{"formula": "LiZrNbAg", "sg": "Pmm2", "xc": "PET-OMat-S (machine-learned potential)", "V/N [A^3/atom]": 18}
{"formula": "CoCr2O4", "sg": "F-43m", "xc": "DFT (PBE)", "V/N [A^3/atom]": 11, "observed": "CoCr2O4 (Fd-3m): volume 10.34 Å³/atom (diffraction)"}